CaAl2Si2 in No. 164 | PBEsol+D3 | volume 20.3 Å3/atom; vs expt.: volume = 21.11 Å³/atom (diffraction)
α-SnO in No. 129 | PBE+D3(BJ) | volume 17.5 Å3/atom; vs expt.: volume = 17.46 Å³/atom (diffraction)
Sc2O3 in R-3c | GGA-PBE | volume 11.9 Å3/atom; vs expt.: Sc2O3 (Ia-3): volume = 11.89 Å³/atom (296 K, diffraction)
alpha-cristobalite SiO2 in P41212 | SevenNet-0 (machine-learned potential) | volume 15.4 Å3/atom; vs expt.: volume = 14.40 Å³/atom (338 K, diffraction)
ordered BiSbSe1.5Te1.25S0.25 in No. 6 | PBE+D3(BJ) | volume 29.2 Å3/atom
ordered GaAs0.25P0.25Sb0.5 in No. 6 | MACE-MPA-0+D3(BJ) (machine-learned potential) | volume 24.9 Å3/atom
ZnSiN2 in No. 14 | r²SCAN | volume 10.8 Å3/atom
Sc2Al in No. 194 | GGA-PBEsol | volume 20.7 Å3/atom
MgCd2Zn3O6 in Cm | GGA-PBEsol | volume 13.2 Å3/atom
Ti2ZnSi in No. 47 | GGA-PBEsol | volume 14.4 Å3/atom
YSc3O6 in No. 146 | GGA-PBEsol | volume 12.5 Å3/atom
TaPbS2 in No. 187 | GGA-PBE | volume 22.3 Å3/atom
LiInSe2 in No. 33 | r2SCAN+rVV10 | volume 25.9 Å3/atom
W | GGA-PBEsol | volume 15.7 Å3/atom; vs expt.: volume = 15.85 Å³/atom (diffraction)
Al6P3SbAs2 in No. 5 | PET-MAD-S 1.6 (machine-learned potential) | volume 22.7 Å3/atom
In2GaAs3 in No. 156 | PET-MAD-S 1.6 (machine-learned potential) | volume 26.6 Å3/atom
In2AlGa2As5 in P1 | GGA-PBEsol | volume 24.8 Å3/atom
L12 Pt3Mn in Pm-3m | PET-OMat-S (machine-learned potential) | volume 15.1 Å3/atom; vs expt.: volume = 14.80 Å³/atom (diffraction)
W2MoSi6 in I4/mmm | PET-OMat-S (machine-learned potential) | volume 13.6 Å3/atom
RuCuAl4 in I422 | r²SCAN | volume 15.2 Å3/atom
Zn6P3IBr2 in No. 157 | DFT-LDA | volume 23.2 Å3/atom
zinc-blende GaSb in F-43m | PBEsol+D3 | volume 28.1 Å3/atom
Ni2InSb in No. 31 | SevenNet-0 (machine-learned potential) | volume 16.6 Å3/atom
Ga2AlSbAs2 in No. 156 | SevenNet-0 (machine-learned potential) | volume 25.9 Å3/atom